Formula	Space group	Case	Functional	Bulk modulus [GPa]	measured
AuCu2In	P-3m1	-	DFT-PBEsol	116	-
TlGaSe2	I4/mcm	-	DFT-PBEsol	33	-
ordered Sc0.5In0.5N	R3m	-1.6% biaxial strain in the (0001) plane	DFT-PBEsol	154	-
AgCuSn2	P-3m1	-	MACE-MPA-0 (machine-learned potential)	57	-
Cd2HgSeTe2	I-4m2	-	DFT-PBEsol	45	-
Y3CuAu2	P-3m1	-	DFT-PBEsol	90	-
alpha2-Ti3Al	-	-	DFT-PBEsol	122	bulk modulus 113 GPa
Au	-	-	DFT-PBE	141	bulk modulus 166 GPa (approximate)